| formula | symmetry | system | functional | remark | result | measured |
|---|---|---|---|---|---|---|
| ordered Zr$_{0.5}$Ti$_{0.5}$Si$_2$ | F222 | Ta$_{Zr}$ center, 1 in 6 | PET-OMat-S (machine-learned potential) | - | substitution energy E$_{sub}$ 0.01 eV | - |
| zinc-blende GaP | F-43m | (110) surface, 11.5 Å film | DFT-r2SCAN | - | calculated band gap E$_g$ 1.39 eV | bulk GaP (zinc blende, F-43m): band gap = 2.26 eV (indirect) |
| Mg$_3$PAs | Pmm2 | V$_{Mg}^{0}$ center (site 1 of 3), 30-atom cell | DFT-r2SCAN | doubtful | total spin moment per cell 1.912 μ_B | - |
| GeCr$_2$SiTe$_6$ | R3 | 2D slab, 1 layer | DFT (LDA) | - | formation energy 0.02 eV atom⁻¹ | - |
| AgPS$_3$ | C2/m | - | HSE06@PBE | - | calculated band gap E$_g$ 2.37 eV | - |
| LiBe$_2$PbGe | P4/nmm | (100) surface plane, 7.9 Å film | DFT-PBEsol | doubtful: it includes the strain energy of another functional's geometry | specific surface energy 0.48 J/m2 | - |
| BiSbSTe$_2$ | R3m | - | DFT (LDA) | - | calculated band gap E$_g$ 0.36 eV | - |
| rock-salt ZnO | - | (001) surface plane, 6.4 Å film | MS2 | - | calculated lowest direct bandgap 2.374 eV | bulk ZnO (wurtzite, P63mc): band gap = 3.35 eV (300 K, direct) |
| ordered W$_{0.5}$Mo$_{0.5}$O$_3$ | Pmn2$_1$ | 2D slab, 1 layer | rev-vdW-DF2 | - | formation energy -2.12 eV atom⁻¹ | - |
| ordered GaTe$_{0.5}$Se$_{0.5}$ | P$\bar{3}$m1 | 2D slab, 1 layer | HSE06@PBE | - | calculated band gap E$_g$ 1.92 eV | GaTe0.5Se0.5 (alloy, monoclinic, C2/m): band gap = 1.8 eV (nanostructure, photoluminescence) |
| BN | P$\bar{6}$m2 | 2D slab, 1 layer | PET-OMat-S (machine-learned potential) | doubtful: it includes the strain energy of another functional's geometry | formation energy -1.33 eV atom⁻¹ | - |
| AuCu3-type LaPd$_3$ | - | - | rev-vdW-DF2 | doubtful | density of states within about 0.2 eV of the Fermi energy 0.236 states/eV per atom | - |
| SnSi$_5$C$_6$ | P3m1 | V$_{Si}^{0}$ center (site 1 of 5), 36-atom cell | DFT-PBE | - | average outward displacement of the defect's nearest neighbors 0.339 Å; max. displacement of host atoms 0.389 Å | - |
| MgCdZnTe$_3$ | Imm2 | - | PET-MAD-S 1.6 (machine-learned potential) | - | volume per atom 32.3 Å3/atom | - |
| SnSiTe | - | Ge substituting for Si in a sheet, 25% Ge | PW91 | - | density of states within about 0.4 eV of the Fermi energy 0.483 states/eV per atom | - |
| Li$_6$VBr$_2$Cl$_6$ | Fm$\bar{3}$m | - | rSCAN | - | largest atomic spin magnetic moment 2.646 μ_B | - |
| NaLaHf$_2$O$_6$ | Imm2 | - | mBJ | doubtful | m$_e$* 7.47 m_0 | - |
| MnP-type MoAs | - | (100) surface plane, 12.1 Å film | DFT-r2SCAN | - | work function 4.82 eV | - |
| W$_2$MoReSeS$_7$ | - | 2D slab | DFT-r2SCAN | doubtful: it includes the strain energy of another functional's geometry | mixing energy relative to isostructural W$_2$MoReS$_8$ and W$_2$MoReSe$_8$ sheets -12.96 meV atom⁻¹ | - |
| ordered Hf$_{0.25}$Zr$_{0.75}$O$_2$ | Pmm2 | F$_{O}$ center (site 6 of 6), 1 in 16 | DFT-PBE | - | a 3.443 Å; b-axis lattice constant 7.764 Å; c lattice constant 5.206 Å; mean dopant–neighbour distance over the 2 closest atoms 2.245 Å; volume change per atom 0.909 % | - |
| WMoS$_2$Se$_2$ | P$\bar{6}$m2 | V$_{Se}^{0}$ center, 24-atom cell, from the pure elements | PBE+D3(BJ) | - | formation enthalpy 2.85 eV | - |
| tetradymite-type Sb2SeTe2 | R-3m | sheet, 2 layers | PET-MAD-S 1.6+D3(BJ) (machine-learned potential) | - | energy of cleavage 0.35 J/m2 | - |
| HfZrSiGeO$_8$ | I$\bar{4}$m2 | - | DFT-HSE06 | doubtful: it includes the strain energy of another functional's geometry | energy relative to the composition-weighted average of HfZrSi$_2$O$_8$ and HfZrGe$_2$O$_8$ in their I$\bar{4}$m2 forms 7.555 meV atom⁻¹ | - |
| ordered Hf$_{0.25}$Zr$_{0.75}$C | Cmmm | Mo$_{Hf}$ center, under -2.4% of biaxial strain in the (110) plane, 1 in 4 | DFT-PBE | doubtful: it includes the strain energy of another functional's geometry | substitution energy E$_{sub}$ 1.78 eV | - |